Calculated properties

Crystal & Symmetry & Case & Theory & Remark & Mean atomic volume [Å³/atom] & experiment \\
\hline
In2Al3AsP4 & R3m & - & HSE06 & - & 23.0 & - \\
Hf5C3P2 & R-3m & - & HSE06 & - & 14.6 & - \\
Y$_2$Ag$_2$ZrSnS$_8$ & C2/m & - & MACE-MPA-0 (machine-learned potential) & - & 24.3 & - \\
InAl$_2$GaP$_3$Sb & Ima2 & - & HSE06 & - & 23.7 & - \\
RbAgSiCl6 & P312 & - & SevenNet-0+D3(BJ) (machine-learned potential) & - & 28.5 & - \\
RbKC2 & Pmm2 & - & HSE06 & - & 26.8 & - \\
Cd2Zn3SeSTe3 & Cm & - & PET-MAD-S 1.6 (machine-learned potential) & - & 27.9 & - \\
Ca$_2$IrInO$_6$ & C2/m & - & PBEsol & - & 12.4 & - \\
Ti$_2$Mo$_8$AlNi & P$\bar{1}$ & - & PBEsol & - & 14.9 & - \\
IrCo$_2$PtAl$_4$ & R$\bar{3}$m & - & HSE06 & - & 13.1 & - \\
AgZn$_5$ & Cmmm & uniaxial strain ε = -0.75% along [010] & HSE06 & - & 15.3 & - \\
PtTi & P2$_1$3 & - & r2SCAN & - & 16.1 & PtTi (Pm-3m): volume = 16.26 Å³/atom (diffraction) \\
V$_3$Al & Pm$\bar{3}$n & - & HISS & - & 13.3 & - \\
Mg$_2$GeTe$_4$ & I$\bar{4}$2m & - & rVV10 & - & 35.4 & - \\
MgZnSe$_2$ & P3m1 & uniaxial strain ε = +4.5% along [0001] & PET-MAD-S 1.6+D3(BJ) (machine-learned potential) & - & 24.6 & - \\
Cs$_2$MoI$_3$Br$_3$ & P$\bar{3}$m1 & - & PET-OMat-S (machine-learned potential) & - & 42.6 & - \\
In$_4$BiS$_3$ & I4/mmm & - & PBEsol & - & 24.0 & - \\
Mg$_4$SSe$_2$Te & C222 & ordered C222 structure & SevenNet-l3i5 (machine-learned potential) & - & 27.5 & - \\
Li$_4$Cu$_5$ & I4/mmm & - & SG4 & - & 12.2 & - \\
MgCu$_3$ & Pmmn & - & EAM (force field) & doubtful: it relaxed to a cell whose proportions differ from the given one's by over 8% & 14.9 & - \\
Mg$_4$Sn$_3$S$_7$ & Imm2 & under 1 GPa & r2SCAN+D3(BJ)-ATM & - & 20.3 & - \\
Sn5C4O & R-3m & - & HISS & - & 13.5 & - \\
Mo$_2$WSi$_3$C$_6$ & P3m1 & - & PET-OMat-S (machine-learned potential) & - & 11.6 & - \\
CaCuO2 & Cmmm & +1% uniaxial strain along [001] & SevenNet-l3i5 (machine-learned potential) & - & 12.2 & - \\